## TiCu2Al (space group P4/mmm)
EAM (force field) results
frequency of the lowest Γ-point optical mode (negative values denote imaginary frequencies): 89.04 1/cm

## B2 NiAl (space group Pm-3m), -3% biaxial strain in the (110) plane, other dimensions held
PBE results
N(E) within ~0.2 eV of EF: 0.404 states/eV per atom
average band velocity magnitude at EF: 7.119 10⁵ m/s
strain energy per atom: 29.30 meV/atom
⟨σ∥⟩ (tension positive): -13.65 GPa

## MnPd2 (space group Pnma), ε_[001] = +1.5%, uniaxial
PBEsol results
calculated band gap Eg: 0.00 eV

## ordered InP0.5Sb0.5 (space group P-4m2)
PBEsol results
arithmetic mean of the Voigt and Reuss shear moduli: 24.55 GPa
E_Hill: 63.71 GPa
elastic stiffness constant C11: 90.90 GPa
elastic stiffness constant C12: 25.12 GPa
elastic stiffness constant C13: 41.07 GPa
elastic stiffness constant C33: 75.58 GPa

## lead zirconate titanate 50/50 (space group Amm2)
mBJ results
hole effective mass mh* harmonically averaged over directions: 0.679 mₑ

## TiVO4 (space group I-4m2), at 4 gigapascals
LAK results
N(E) within ~0.2 eV of EF: 0.483 states/eV per atom
spin polarization around the Fermi energy: 99.96 %
largest local spin magnetic moment μ_spin: 1.029 μ_B

## NbTeSe, isolated sheet
MACE-MPA-0 (machine-learned potential) results
frequency of the lowest Γ-point optical mode (negative values denote imaginary frequencies): 85.94 1/cm

## hexagonal WSi2 (space group P6222)
PBE results
volume: 13.7 A^3/atom
expt.: WSi2 (I4/mmm): volume 13.48 Å³/atom (diffraction)

## FeNi (space group P3m1)
SCAN results
net spin moment: 1.71 μB per atom
expt.: Fe0.5Ni0.5 (alloy, Fm-3m): saturation moment per atom 1.65 μB (magnetisation)

## CoAgCu (space group P3m1)
PBE results
remark: not the ground state
N(E) within ~0.2 eV of EF: 0.807 states/eV per atom
spin polarization around the Fermi energy: -61.56 %
largest local spin magnetic moment μ_spin: 1.642 μ_B

## IrNi5Cu2Al8 (space group Cmmm), ε_[100] = -2.4%, uniaxial
PBEsol results
volume: 12.2 A^3/atom

## In3Al2NSb4 (space group R3m), in the unit cell of In3Al2NAs4
PBEsol results
remark: doubtful
N(E) within ~0.2 eV of EF: 0.127 states/eV per atom

## Ga2AlP2As (space group Imm2)
PBEsol results
remark: doubtful
CBM effective mass: 0.35 mₑ

## calcium subnitride (space group R-3m)
LDA results
N(E) within ~0.2 eV of EF: 0.286 states/eV per atom
average band velocity magnitude at EF: 4.763 10⁵ m/s

## Cs2BaPbCl6 (space group P4/mmm)
PBE results
volume: 41.0 A^3/atom

## zirconium(IV) oxide (space group P42/nmc)
PBE results
formation energy from the elements: -3.41 eV atom⁻¹
expt.: ZrO2 (monoclinic, P21/c): formation enthalpy -1100.6 kJ/mol (298 K)

## ordered Sn0.5Ge0.5Se2 (space group P-3m1)
LDA results
remark: doubtful: it relaxed to a cell whose proportions differ from the given one's by over 8%
volume: 22.6 A^3/atom

## LiGaTaP3 (space group Ama2)
PBEsol results
volume: 15.9 A^3/atom

## ordered GeS0.5Se0.5, isolated sheet
PBE results
formation energy from the elements: -0.20 eV atom⁻¹

## Cd7S5Se2 (space group I-4m2)
PBEsol results
volume: 25.7 A^3/atom

## ordered Zr0.5Ti0.5Se2, isolated sheet, in-plane strain: +2%, biaxial
rSCAN results
remark: doubtful: the gap is so narrow that the bands may be crossed or inverted
calculated band gap Eg: 0.12 eV

## La2ScAlO6 (space group P-6m2)
PBEsol results
calculated lowest direct bandgap: 3.328 eV

## W2MoS6, isolated sheet, +1.2% uniaxial strain along the shortest lattice vector
PBE results
EA: 3.98 eV

## aluminum(III) oxide (space group C2/c)
PBE0@PBE results
calculated band gap Eg: 7.20 eV
expt.: Al2O3 (R-3c): band gap 9.0 eV

## Sb2STe2 (space group R3m), -0.5% biaxial strain in the (0001) plane
PET-MAD-S 1.6+D3(BJ) (machine-learned potential) results
frequency of the lowest Γ-point optical mode (negative values denote imaginary frequencies): 55.16 1/cm

## Co2PtPd (space group Cmmm), ε_[001] = -1%, uniaxial
EAM (force field) results
volume: 12.9 A^3/atom

## CdNiO2 (space group R-3m)
LDA results
remark: doubtful: it includes the strain energy of another functional's geometry
formation energy from the elements: -1.09 eV atom⁻¹

## MnAuSb (space group F-43m)
PBE results
remark: not the ground state
frequency of the lowest Γ-point optical mode (negative values denote imaginary frequencies): 121.2 1/cm

## MnFeNiO4 (space group Imma), at 2.5 gigapascals
PBEsol results
N(E) within ~0.4 eV of EF: 0.361 states/eV per atom
largest local spin magnetic moment μ_spin: 3.374 μ_B

## C15 ScAl2, (001) in-plane biaxial strain of +3%
WC results
volume: 18.7 A^3/atom

## TiSiC2 (space group P63mc), +2% biaxial strain in the (0001) plane
PBE results
strain energy per atom: 9.503 meV/atom
⟨σ∥⟩ (tension positive): 6.282 GPa

## CdZnS2 (space group P63mc), -2% biaxial strain in the (10-10) plane
PBEsol results
remark: doubtful
average electronic part of the relative permittivity: 6.216
mean long-wavelength refractive index: 2.493